Simulation summary

rVV10 predicts that a nanosheet of MnPt2Se6 [C2/m, monoclinic] (1 layer thick) has a highest spin moment of any atom of 3.038 μ_B.
vdW-DF-cx gives O5SrV2 [P21/m, monoclinic] a highest spin moment of any atom of 0.882 μ_B.
HSE06 gives the (1 0 0) Mg2MnSe3 surface [Imm2, orthorhombic] (8.4 Å thick layer) (remark: not the ground state) a highest spin moment of any atom of 4.517 μ_B.
rSCAN predicts that CrSiTe3 [R-3] has a highest spin moment of any atom of 3.308 μ_B. As measured, CrSiTe3 (R-3) has an ordered moment of 2.8 μB (rhombohedral van der Waals layered, single crystal, for Cr, 2 K, isothermal magnetization).
LDA gives GeIn2MnO6 [R3, rhombohedral] a highest spin moment of any atom of 4.706 μ_B.
r2SCAN+rVV10 gives Al9Mn3Si [P63/mmc, hexagonal] (remark: doubtful: the moment doesn't fit the electron count, so bands are partly filled on this k-mesh) a highest spin moment of any atom of 1.985 μ_B.
LDA gives CuF5Rb2 [P4/mmm, tetragonal] a highest spin moment of any atom of 0.000 μ_B.
r2SCAN gives Ta substituting for Si (site 3 of 4) in HfSi2C3 [P3m1] (1 in 16) (remark: doubtful: the result may have an error that comes from the set-up or the analysis) a highest spin moment of any atom of 0.066 μ_B.
r2SCAN predicts that BaFe2B2O7 [R32] (remark: not the ground state) has a highest spin moment of any atom of 3.851 μ_B.
r2SCAN predicts that a neutral Ga vacancy (site 4 of 5) in Al2As6Ga5Sb [R3m, rhombohedral] (42-atom host supercell) has a highest spin moment of any atom of 0.271 μ_B.
PBEsol+SOC gives alpha-MoNiO4 [C2/m, monoclinic] a highest spin moment of any atom of 1.512 μ_B and a largest single-atom μ_orb (magnitude) of 0.149 μ_B. In the lab, it shows an ordered moment of 1.45 μB (for Ni, 1.5 K, neutron powder diffraction).
LDA+U gives the (110) surface of Co2P2O7 [C2/m] (5.0 Å film) a highest spin moment of any atom of 2.622 μ_B.
LDA gives a neutral Mg interstitial in Cd5MgTe6 [P2, monoclinic] (24-atom host supercell) a highest spin moment of any atom of 0.000 μ_B.
HISS predicts that a vanadium-for-Ta substitution (site 1 of 2) in ordered TaW0.5Mo0.5S4 [P3m1, trigonal] (1 out of 6) has a highest spin moment of any atom of 1.834 μ_B.
BEEF-vdW gives Ti substituting for Ni in Ba3NiO4 [R-3c] (1 in 4) (remark: doubtful: the run may have ended in a false, metastable or unconverged electronic or spin state) a highest spin moment of any atom of 1.181 μ_B.
r2SCAN-L predicts that CuF3 [C2/m, monoclinic] has a highest spin moment of any atom of 1.082 μ_B.